Simulation summary

According to PBE, tetragonal CsAgO (I4/mmm) has an average volume per atom of 28.5 Å^3/atom. Measurements on CsAgO (I4/mmm) find a volume of 26.96 Å³/atom (diffraction).
At the HSE06 level, α-SnS shows a calculated E_gap of 1.26 eV. Experimentally, SnS (Pnma) has a band gap of 1.01 eV (powder, diffuse reflectance spectroscopy).
At the r2SCAN level, rhombohedral Ti₂VTa₂C₅ (R3̄m) shows a calculated E_gap of 0.00 eV.
At the PBE level, orthorhombic V₂TaMoO₈ (Cmmm) (uniaxial strain ε = -1.5% along [100]) shows an average volume per atom of 10.9 Å^3/atom.
According to PBE, M-YTaO₄ has a calculated E_gap of 4.01 eV. Measurements on it find an optical gap of 5.0 eV (single crystal, absorption edge from Tauc plots of polarized transmittance).
At the RPBE level, Co4Ni4Ge3Si5 (Pm) (remark: doubtful: it includes the strain energy of another functional's geometry) shows a formation energy per atom of -0.37 eV per atom.
At the PET-OMat-S (machine-learned potential) level, trigonal ordered Mg₀.₄Cd₀.₄Hg₀.₂Te (P3m1) shows a Hill shear modulus of 12.53 GPa, a Hill Young's modulus EH of 33.39 GPa, a c11 of 51.76 GPa, a c12 of 27.87 GPa, a c13 of 20.75 GPa and a c33 of 56.60 GPa.
At the PBE level, orthorhombic Sn₂PbSi₅ (Cmm2) shows an average volume per atom of 26.2 Å^3/atom.